HSE12s predicts that ordered ScSb0.2P0.8 (Immm) has a computed energy band gap of 0.0 eV.
PBEsol+D3(BJ) gives SiC (Imm2) (8 GPa) a computed energy band gap of 0.2 eV. Experimentally, SiC (4H, P63mc) at ambient pressure has a band gap of 3.27 eV.
HSE12s+SOC predicts that intermetallic V3Mo5 (P4/mmm) (8 GPa) has a computed energy band gap of 0.0 eV.
HSE06 predicts that hafnium germanide (HfGe) (P63/mmc) (initial structure: NiAs type) has a computed energy band gap of 0.0 eV. Experimentally, HfGe (Pnma) has a band gap of 0 eV (metallic, no gap).
r2SCAN gives intermetallic YHgGa2Al (F222) a computed energy band gap of 0.0 eV.
mBEEF gives intermetallic RuCu2Al3 (P-3m1) a computed energy band gap of 0.0 eV.
HSE06 predicts that InGaSbP (P4/nmm) has a computed energy band gap of 0.0 eV.
HISS gives potassium iridium sulfide (KIrS2) (R3m) a computed energy band gap of 2.9 eV.
r2SCAN gives BaMnGa2Ge (P4/mmm) a computed energy band gap of 0.0 eV.
PBEsol predicts that Hg2Cd2Se3Te (Pm) has a computed energy band gap of 0.0 eV.
HISS predicts that intermetallic Tm2In (P63/mmc) (4 GPa) has a computed energy band gap of 0.0 eV.
WC gives orthorhombic WP a computed energy band gap of 0.0 eV. As measured, it has a band gap of 0 eV (B31, a metal, no gap).